Simulation summary

formula	symmetry	system	method	atomic volume [Å3/atom]	lab value
Ti2WNbRu4	Pmmm	-	DFT (PBE)	15.0	-
calcium cobalt oxide (CaCoO₂)	#123	-	SevenNet-l3i5 (machine-learned potential)	12.2	-
gallium antimonide (GaSb)	#123	-	DFT (PBEsol)	23.4	-
InGaAsSb	#25	+1.5% isotropic strain within the (010) plane	SCAN	29.1	-
yttrium aluminum silicide (YAl₂Si₂)	#164	-	SCAN	19.9	volume = 20.06 Å³/atom (diffraction)
indium copper oxide (InCuO)	#13	+4.5% [100] uniaxial strain	DFT (PBEsol)	16.9	-
SiGeN2O	P21	-	r2SCAN meta-GGA	12.8	-
yttrium scandium aluminum nitride (Y₂Sc₅AlN₈)	#21	-	DFT-LDA	11.4	-
Sn₂CdSeTe₂	#156	-	SevenNet-0 (machine-learned potential)	29.5	-
Si₂GeN₄	#11	-1% [010] uniaxial strain	PET-OMAD-S+D3(BJ) (machine-learned potential)	10.9	-
MgAu2Al	P63/mmc	-	EAM (force field)	19.3	-
scandium gallium aluminum oxide (ScGa₂AlO₆)	#146	-	SevenNet-0 (machine-learned potential)	10.2	-
Al₂NP	#187	-	PBE+D3(BJ)	15.9	-
zirconium titanium nitride (ZrTi₅N₆)	#12	-1% isotropic strain within the (001) plane	GFN1-xTB (tight binding)	9.1	-
YVCo3B	P6/mmm	-	DFT (PBE)	12.6	-
bcc In	-	-	RPBE	29.7	In (I4/mmm): volume = 25.49 Å³/atom (diffraction)